Simulation summary

Formula  Space group  Case  Method  Remark  Calculated direct gap Eg,dir [eV]  lab value
Sn4SrBa3O12  No. 25  -  PBEsol  doubtful  1.186  -
ZnCa2N2  No. 139  -  PBE  -  0.990  smallest direct gap = 1.9 eV (crystalline ZnCa2N2, powder)
rhombohedral germanium telluride  -  -  HSE06  -  0.721  -
rubidium cadmium bromide  No. 186  -  HSE06@PBE  -  3.850  -
Zn2CdMgSe4  No. 156  -  PBE  -  0.895  -
ZnCd2Cl6  -  free-standing 2D crystal, in-plane strain: +3.6%, biaxial  HSE06  -  5.706  -
Ca3PH3  No. 221  -  PBE  -  2.733  -
Zr5MgBa4O15  No. 65  -  r2SCAN0  -  5.687  -
Hg3S2Te  No. 5  +3.6% (100) biaxial strain, out-of-plane dimension fixed  GW (G0W0 from PBE)  -  1.406  -
beta-silicon nitride  -  -  HSE06@PBE  -  5.955  Si3N4 (cubic spinel, Fd-3m): band gap = 4.8 eV (powder, soft X-ray absorption and emission spectroscopy)
ordered KCl0.75Br0.25  No. 47  -  PBE  -  4.877  -
trigonal selenium  No. 154  -  HSE06  -  1.179  smallest direct gap = 1.95 eV (at an unstated temperature)
hafnium silicate  No. 216  -  HSE06@PBE  -  6.418  -
InBiSnTe4  -  free-standing 2D crystal, in-plane strain: +1.5%, biaxial  PBEsol  -  0.642  -
Y2O3  Pbcn  on the lattice of In2O3  LDA  -  4.385  unstrained Y2O3 (cubic, Ia-3): band gap = 5.6 eV
ScB7N8  No. 8  under uniaxial strain of +2% in the [010] direction  PBE+D3(BJ)  -  1.502  -
ordered Ge0.5Sn0.5O  No. 36  -  PBE  -  2.087  -
InGa2AlO6  Cm  +2% uniaxial strain along [001], other dimensions held  LDA  -  1.795  -
yttrium tantalate  No. 4  +2% (001) biaxial strain, out-of-plane dimension fixed  HSE06@PBE  -  5.185  unstrained YTaO4 (C2/c): band gap = 5.0 eV (transmittance)
Ti2PbSrO6  No. 25  +3% [001]/[100] shear strain  LDA  -  2.227  -
gallium(II) sulfide  No. 186  -  rev-vdW-DF2  -  1.540  GaS (P63/mmc): smallest direct gap = 2.83 eV (single crystal, 298 K, E0 reflection peak at zone centre, possibly excitonic, same for both polarizations)
Hf2SSe3  -  sheet, +6% biaxial strain in its plane  PBE  -  1.350  -
ZnMgGe2O6  No. 146  under uniaxial strain of -1.2% in the [11-20] direction  mBJ  -  4.988  -
Ti2CaSrO6  No. 65  under biaxial strain of -2% in the (001) plane  HSE03  -  3.414  -
MgSr3HF7  No. 38  -  PBEsol  -  4.397  -
Hf2Sr2O5Te  No. 97  pressurized to 2 GPa  r2SCANh  -  2.824  -
Sn2PbBaO6  No. 123  +2.4% [110]/[001] shear strain  PBE  -  1.966  -
HfSSe  -  free-standing 2D crystal  HSE06  -  2.383  -
HfSi3O8  C2  -  HSE06@PBE  -  6.826  -
GeSi2  I-4m2  +1% biaxial strain in the (001) plane, other dimensions held  HSE06  -  1.108  -
ordered In0.5Sc0.5N  No. 115  using the GaScN2 cell parameters  GW (G0W0 from PBE)  -  3.438  -
Zn3Cd2MgO6  No. 21  +1% (010) biaxial strain, out-of-plane dimension fixed  HSE06@PBE  -  1.991  -